{"formula": "Sn2STe3", "sg": "No. 164", "xc": "r2SCAN+rVV10", "wavenumber of the lowest-lying optical phonon at the Brillouin zone centre (negative if imaginary) [1/cm]": -81.63}
{"formula": "intermetallic SrAuZn2Ga", "sg": "No. 44", "case": "same cell size and shape as SrCuZn2Ga", "xc": "r²SCAN", "average nearest-neighbor distance ⟨d_NN⟩ [angstrom]": 2.662, "average nearest-neighbor distance at the 5-coordinate Au site [angstrom]": 2.574}
{"formula": "ZnGa2O4", "sg": "Cmcm", "xc": "r2SCAN+D3(BJ)-ATM", "volume per atom [Å³/atom]": 9.4}
{"formula": "barium silver gold antimonide (Ba4Ag3AuSb4)", "sg": "No. 5", "xc": "PET-MAD-S 1.6 (machine-learned potential)", "volume per atom [Å³/atom]": 31.9}
{"formula": "LiCa2NS", "sg": "P4/mmm", "xc": "r²SCAN", "ρ_calc [g/cm^3]": 2.504, "average nearest-neighbor distance ⟨d_NN⟩ [angstrom]": 2.347, "unit-cell edge length a [angstrom]": 4.757, "cell parameter along the c axis [angstrom]": 3.903, "average nearest-neighbor distance at the 12-coordinate S site [angstrom]": 3.172}
{"formula": "Sr2AlAsO6", "sg": "Fm-3m", "case": "+1% uniaxial strain along [111]", "xc": "r²SCAN", "unit-cell edge length a [angstrom]": 7.561, "ρ_calc [g/cm^3]": 5.733, "average nearest-neighbor distance ⟨d_NN⟩ [angstrom]": 2.020, "minimum first-shell coordination distance d_min of Sr [angstrom]": 2.663, "largest Sr–ligand distance in the first coordination shell [angstrom]": 2.688, "mean ε_trans [%]": -0.144}
{"formula": "intermetallic Zr6MnIn2", "sg": "No. 189", "xc": "SevenNet-l3i5 (machine-learned potential)", "ΔE_f [eV atom⁻¹]": -0.21}
{"formula": "TiSnPtS6", "sg": "R3", "xc": "DFT-LDA", "direction-averaged hole mass m_h (harmonic mean) [mₑ]": 1.004}
{"formula": "intermetallic HfTi2Zn3", "sg": "No. 123", "xc": "HSE", "ΔE_f [eV atom⁻¹]": -0.17}
{"formula": "Zn2SnGeP4", "sg": "I-4", "xc": "HSE", "calculated E_g^dir [eV]": 2.014}
{"formula": "lanthanum titanium tantalum oxide (LaTiTaO6)", "sg": "No. 163", "xc": "optB88-vdW", "calculated E_g^dir [eV]": 3.565}
{"formula": "B2CSe", "sg": "No. 122", "xc": "PET-OMat-S (machine-learned potential)", "VRH shear modulus G [GPa]": 170.8, "isotropic Young's modulus in the Voigt–Reuss–Hill (VRH) scheme [GPa]": 399.5, "elastic stiffness constant C11 [GPa]": 413.0, "elastic stiffness constant C12 [GPa]": 79.24, "elastic stiffness constant C13 [GPa]": 108.9, "elastic stiffness constant C33 [GPa]": 392.8}
{"formula": "Mg4ZnO5", "sg": "I4/m", "case": "+1% biaxial strain in the (100) plane", "xc": "rigid-ion Morse (force field)", "volume per atom [Å³/atom]": 9.6}
{"formula": "intermetallic Mg6NiPtPd4", "sg": "No. 139", "xc": "AM05", "DOS within ~0.4 eV of E_F [states/eV per atom]": 0.316}
{"formula": "TiSi", "sg": "P4/mmm", "xc": "optB88-vdW", "DOS within ~0.2 eV of E_F [states/eV per atom]": 0.528, "Fermi-surface average of v_F [10⁵ m/s]": 4.793}
{"formula": "Pb2SnSe3", "sg": "P-3m1", "xc": "DFT-LDA", "ΔE_f [eV atom⁻¹]": -0.49}
{"formula": "intermetallic NbNi4", "sg": "No. 87", "xc": "optB86b-vdW", "remark": "doubtful: it includes the strain energy of another functional's geometry", "ΔE_f [eV atom⁻¹]": -0.23}
{"formula": "Pb2SeTe", "sg": "No. 59", "xc": "DFT-LDA", "volume per atom [Å³/atom]": 30.6}
{"formula": "ScZr3O", "sg": "Pm-3m", "xc": "LAK", "volume per atom [Å³/atom]": 19.8}
{"formula": "In2GaAlSb3As", "sg": "No. 1", "xc": "r²SCAN", "electron band mass [mₑ]": 0.04}
{"formula": "tetragonal scheelite bismuth vanadium tetraoxide", "case": "(110) biaxial strain, ε = +3%", "xc": "HISS", "calculated band gap E_g [eV]": 4.09}
{"formula": "CdGaAlSTe3", "sg": "No. 1", "xc": "GGA-PBEsol", "remark": "doubtful", "electron band mass [mₑ]": 0.35}
{"formula": "NiSi2", "sg": "Fm-3m", "case": "-2.25% biaxial strain in the (110) plane", "xc": "HSE", "calculated band gap E_g [eV]": 0.00}
{"formula": "Ag2GeS3", "sg": "No. 36", "xc": "MACE-MPA-0 (machine-learned potential)", "volume per atom [Å³/atom]": 23.2, "measured": "volume = 22.06 Å³/atom (diffraction)"}
{"formula": "titanium iridium germanide (TiIrGe)", "sg": "No. 216", "xc": "r²SCAN", "remark": "doubtful", "resistivity ρ at 300 K [uOhm cm]": 121.0}
{"formula": "cubic barium zirconium oxide", "xc": "r²SCAN", "wavenumber of the lowest-lying optical phonon at the Brillouin zone centre (negative if imaginary) [1/cm]": 104.3, "relative permittivity ε_r (electronic contribution, averaged over directions)": 4.483, "static refractive index n(0) averaged over directions": 2.117, "optical birefringence (extraordinary minus ordinary)": 0.000, "measured": "electronic permittivity = 4"}
{"formula": "Sn2Pb3S3Se2", "sg": "No. 166", "xc": "HISS", "volume per atom [Å³/atom]": 26.6}
{"formula": "Ti2N2O", "sg": "No. 139", "xc": "PET-OMAD-S (machine-learned potential)", "VRH shear modulus G [GPa]": 41.78, "isotropic Young's modulus in the Voigt–Reuss–Hill (VRH) scheme [GPa]": 116.1, "elastic stiffness constant C11 [GPa]": 232.6, "elastic stiffness constant C12 [GPa]": 162.1, "elastic stiffness constant C13 [GPa]": 136.1, "elastic stiffness constant C33 [GPa]": 235.6}
{"formula": "Ac2SH4", "sg": "No. 166", "xc": "HSE", "calculated band gap E_g [eV]": 3.54}
{"formula": "intermetallic Rh3CuAl4", "sg": "No. 123", "xc": "r²SCAN", "ΔE_f [eV atom⁻¹]": -0.94}
{"formula": "LaPt5Al2", "sg": "I4/mmm", "xc": "PET-OMat-S (machine-learned potential)", "bulk modulus B [GPa]": 150}
{"formula": "HfSnTe3S", "sg": "No. 2", "xc": "HSE12s", "DOS within ~0.4 eV of E_F [states/eV per atom]": 0.297}